DFT results

With DD-r2SCANH, we obtain for a Zn dopant on a B site in β-sodium tetrahydroborate [P42/nmc, No. 137] (substituted fraction x = 1/8) a calculated widest gap near the Fermi level of 5.793 eV, a calculated gap between filled and empty levels of 0.000 eV, a net spin moment of the cell of 1 μB and a largest spin moment on one atom of 0.132 μB. Calculations on a Nb dopant on a Ca site in triclinic CaGe2O5 (Nb doping level: 25%) with PBEsol (remark: doubtful: the moment doesn't fit the electron count, so bands are partly filled on this k-mesh) yield a calculated widest gap near the Fermi level of 2.339 eV and a calculated gap between filled and empty levels of 0.000 eV. Calculations on a P dopant on an O site (site 1 of 3) in NaH3N2C2O3 [P21/m, No. 11] (substituted fraction x = 1/12) with PBEsol (remark: doubtful) yield a calculated widest gap near the Fermi level of 0.723 eV. Calculations on Ag3CdBi8S15 [P1, No. 1] (near configuration) with PBEsol yield a calculated widest gap near the Fermi level of 0.483 eV and a calculated gap between filled and empty levels of 0.000 eV. Calculations on RuFeTe4 [P2/m, No. 10] with HSE06 yield a calculated widest gap near the Fermi level of 1.127 eV and a calculated gap between filled and empty levels of 1.127 eV. With r2SCAN, we obtain for Zn2BiSbO6 [R-3, No. 148] a calculated widest gap near the Fermi level of 2.724 eV and a calculated gap between filled and empty levels of 2.724 eV. Calculations on In substituting for Sr (5-fold site) in Sr3Sn2O7 [Cmcm] (1 in 6) with HSE06 yield a calculated widest gap near the Fermi level of 2.481 eV and a calculated gap between filled and empty levels of 0.000 eV. With HISS, we obtain for a neutral Se-on-S antisite (site 2 of 4) in MgZn3S2Se2 [P3m1] (64-atom cell) a calculated widest gap near the Fermi level of 2.982 eV and a calculated gap between filled and empty levels of 2.982 eV. Calculations on V substituting for Y in Y3ScO6 [R-3] (1 in 12) with PBEsol (remark: doubtful) yield a calculated widest gap near the Fermi level of 2.642 eV. With r2SCAN+SOC, we obtain for B substituting for Si (site 2 of 2) in Ge4Si [Cm] (1 in 6) a calculated widest gap near the Fermi level of 0.595 eV and a calculated gap between filled and empty levels of 0.000 eV. Measurements on undoped Ge0.8Si0.2 (alloy, Fd-3m) find a band gap of 0.86 eV (single crystal). With HSE06, we obtain for Mg2FeTaO6 [R3, No. 146] (remark: not the ground state) a calculated widest gap near the Fermi level of 3.777 eV, a calculated gap between filled and empty levels of 3.777 eV and a largest spin moment on one atom of 4.121 μB. Calculations on a Na dopant on a La site in m-lanthanum niobate (substituted fraction x = 1/4) with HSE06 yield a calculated widest gap near the Fermi level of 4.157 eV, a calculated gap between filled and empty levels of 0.000 eV, a net spin moment of the cell of 2 μB and a largest spin moment on one atom of 0.434 μB. In experiments on LaNbO4 (C2/c), the optical gap is 4.35 eV (from a fit that allows for excitons, at an unstated temperature, by diffuse reflectance, on a powder). With GW (G0W0@r2SCAN), we obtain for a Ti dopant on an Al site in CuZn2AlS4 [I-42m, No. 121] (substituted fraction x = 1/5) a calculated widest gap near the Fermi level of 1.363 eV and a calculated gap between filled and empty levels of 1.363 eV. With DSH, we obtain for BeZn2S3 [Imm2, No. 44] a calculated widest gap near the Fermi level of 4.678 eV and a calculated gap between filled and empty levels of 4.678 eV. With HSE06, we obtain for Sn4Ge4SSe7 [Pm] a calculated widest gap near the Fermi level of 1.052 eV and a calculated gap between filled and empty levels of 1.052 eV. Calculations on a Ga dopant on a Zn site in MgZnSi2P4 [I-4, No. 82] (substituted fraction x = 1/5) with HSE06 yield a calculated widest gap near the Fermi level of 1.901 eV and a calculated gap between filled and empty levels of 0.000 eV. With HSE06, we obtain for a neutral vacancy on the Cs sublattice in Cs2MoCl4I2 [I4/mmm, No. 139] (36-atom host supercell) (remark: doubtful) a calculated widest gap near the Fermi level of 0.931 eV. With DD-RSH-CAM, we obtain for a neutral O vacancy (site 1 of 2) in La3LuO6 [R-3] (40-atom cell) a calculated widest gap near the Fermi level of 4.220 eV and a calculated gap between filled and empty levels of 2.435 eV. Calculations on a S dopant on a Se site (next to 4 Zn) in CdZn2Se2Te [Cm, No. 8] (substituted fraction x = 1/12) with HSE06 yield a calculated widest gap near the Fermi level of 1.790 eV and a calculated gap between filled and empty levels of 1.790 eV. With HSE06, we obtain for Al substituting for Ga in NaIn2GaF6 [Fm-3m] (1 in 4) a calculated widest gap near the Fermi level of 4.158 eV and a calculated gap between filled and empty levels of 4.158 eV. With HSE12s, we obtain for ZnN6 [P1, No. 1] a calculated widest gap near the Fermi level of 5.158 eV and a calculated gap between filled and empty levels of 5.158 eV. With HSEsol, we obtain for a neutral H interstitial in CdMnBr4 [R-3m, No. 166] (24-atom host supercell) a calculated widest gap near the Fermi level of 2.688 eV, a calculated gap between filled and empty levels of 2.688 eV, a net spin moment of the cell of 19 μB and a largest spin moment on one atom of 4.572 μB. Calculations on a Ta dopant on a Mo site in zirconium molybdate [C2/m, No. 12] (substituted fraction x = 1/8) with vdW-DF2 (remark: doubtful: the cells may differ in a second way, such as a distortion that only some of them made, so their differences needn't come from the stated change) yield a calculated widest gap near the Fermi level of 2.423 eV and a calculated gap between filled and empty levels of 0.573 eV. Calculations on a neutral S vacancy (next to 1 Mo and 2 Zr) in a sheet of ZrWMoS6 (27-atom cell) with HSE06 yield a calculated widest gap near the Fermi level of 0.567 eV and a calculated gap between filled and empty levels of 0.151 eV.